According to r²SCAN0, B20 RuGe in P213 (remark: doubtful) has a theoretical widest gap near the Fermi level of 1.493 eV and a theoretical gap between filled and empty levels of 1.493 eV. In the lab, RuGe (P213) shows a band gap of 0.15 eV (B20 cubic, ceramic, electrical resistivity).

According to HSE06, a neutral aluminum antisite on the zinc site (Al_Zn) in Zn3Al2S5Se in R3 (supercell size: 33 atoms) has a theoretical widest gap near the Fermi level of 3.217 eV and a theoretical gap between filled and empty levels of 0.000 eV.

At the LDA level, the neutral mercury vacancy (V_Hg) in ordered Cd0.5Hg0.25Zn0.25Te in Pm (supercell size: 32 atoms) (remark: doubtful: the moment doesn't fit the electron count, so bands are partly filled on this k-mesh) shows a theoretical widest gap near the Fermi level of 0.465 eV and a theoretical gap between filled and empty levels of 0.000 eV.

According to HSEsol, the gallium tin telluride Ga2SnTe in I-42d has a theoretical widest gap near the Fermi level of 0.826 eV and a theoretical gap between filled and empty levels of 0.826 eV.

According to r²SCAN, Pb3SnSeTe3 in Pmm2 has a theoretical widest gap near the Fermi level of 0.502 eV and a theoretical gap between filled and empty levels of 0.502 eV.

At the HSE06 level, zinc-blende ZnSe in F-43m shows a theoretical widest gap near the Fermi level of 2.338 eV and a theoretical gap between filled and empty levels of 2.338 eV. In the lab, it shows a band gap of 2.58 eV (298 K).

At the HSE06 level, Na3Sn2F6Cl in R-3c shows a theoretical widest gap near the Fermi level of 4.240 eV and a theoretical gap between filled and empty levels of 4.240 eV. Measurements on it find an optical gap of 3.88 eV (UV-vis-NIR diffuse reflectance edge).

At the N12-SX level, the neutral sulfur vacancy (V_S) (site 2 of 4) in a sheet of ScPS4 (supercell size: 36 atoms) shows a theoretical widest gap near the Fermi level of 2.468 eV and a theoretical gap between filled and empty levels of 2.468 eV.

At the HSE06 level, MgCdHgS3 in Cm shows a theoretical widest gap near the Fermi level of 2.008 eV and a theoretical gap between filled and empty levels of 2.008 eV.

At the r²SCAN0 level, the neutral indium vacancy (V_In) (site 3 of 4) in scandium indium aluminum nitride ScIn4AlN6 in C2 (supercell size: 36 atoms) shows a theoretical widest gap near the Fermi level of 1.903 eV, a theoretical gap between filled and empty levels of 1.903 eV, a net spin moment of the cell of 3 μB and a largest spin moment on one atom of 0.714 μB.

At the r²SCAN level, a cadmium dopant on an indium site (Cd_In) in magnesium silver indium telluride Mg2AgInTe4 in I-42m (substitution level 1/5) shows a theoretical widest gap near the Fermi level of 1.622 eV and a theoretical gap between filled and empty levels of 0.000 eV.

According to RS-DDH, As2Se3 in C2/m has a theoretical widest gap near the Fermi level of 0.832 eV and a theoretical gap between filled and empty levels of 0.832 eV. In experiments on As2Se3 (amorphous), the optical gap is 1.8 eV (300 K, optical absorption).

At the PBEsol level, the neutral sulfur vacancy (V_S) in sodium silver sulfide NaAg3S2 in Fd-3m (supercell size: 24 atoms) shows a theoretical widest gap near the Fermi level of 0.520 eV and a theoretical gap between filled and empty levels of 0.520 eV.

According to PBEsol+D3(BJ), an antimony dopant on an arsenic site (Sb_As) (site 3 of 4) in indium gallium aluminum arsenide In2Ga2Al3As7 in Cm (substitution level 1/14) has a theoretical widest gap near the Fermi level of 0.522 eV and a theoretical gap between filled and empty levels of 0.522 eV.

According to TPSS, the neutral astatine vacancy (V_At) in a sheet of CdAt2 (supercell size: 36 atoms) has a theoretical widest gap near the Fermi level of 2.042 eV and a theoretical gap between filled and empty levels of 0.000 eV.

At the HSE06 level, a hafnium dopant on a scandium site (Hf_Sc) (site 3 of 3) in scandium selenide Sc2Se3 in R-3 (substitution level 1/16) shows a theoretical widest gap near the Fermi level of 1.121 eV, a theoretical gap between filled and empty levels of 0.542 eV and a largest spin moment on one atom of 0.277 μB. Experiment gives undoped Sc2Se3 (Fddd) a band gap of 2.13 eV.

At the PBEsol+D3(BJ) level, a phosphorus dopant on an antimony site (P_Sb) (next to 3 Se and 3 Te) in Sb2Se2Te in R3m (substitution level 1/14) shows a theoretical widest gap near the Fermi level of 0.335 eV and a theoretical gap between filled and empty levels of 0.335 eV.

At the HSE06 level, S substituting for P (site 2 of 5) in B6P5As in Cm (1 in 10) shows a theoretical widest gap near the Fermi level of 1.568 eV and a theoretical gap between filled and empty levels of 0.000 eV.

At the N12 level, the sodium palladium oxide Na2PdO3 in C2/m shows a theoretical widest gap near the Fermi level of 1.142 eV and a theoretical gap between filled and empty levels of 1.142 eV.

At the r²SCAN level, the neutral sulfur vacancy (V_S) (site 2 of 3) in ordered PbCdS1.5Te0.5 in P1 (supercell size: 32 atoms) shows a theoretical widest gap near the Fermi level of 0.368 eV and a theoretical gap between filled and empty levels of 0.363 eV.

At the rVV10 level, SbTeBr in C2/m shows a theoretical widest gap near the Fermi level of 0.607 eV and a theoretical gap between filled and empty levels of 0.607 eV.

According to HSE06, an arsenic dopant on an antimony site (As_Sb) (site 1 of 3) in BiSb3S6 in P21/m (dopant: As, 8.33%) has a theoretical widest gap near the Fermi level of 1.539 eV and a theoretical gap between filled and empty levels of 1.539 eV.

At the HISS level, PbC4O4 in I41/amd shows a theoretical widest gap near the Fermi level of 5.170 eV and a theoretical gap between filled and empty levels of 5.170 eV.

At the HSE06 level, a cadmium dopant on a sodium site (Cd_Na) (7-fold site) in sodium palladium sulfide Na2PdS2 in Cmc21 (substitution level 1/12) shows a theoretical widest gap near the Fermi level of 1.764 eV and a theoretical gap between filled and empty levels of 0.000 eV.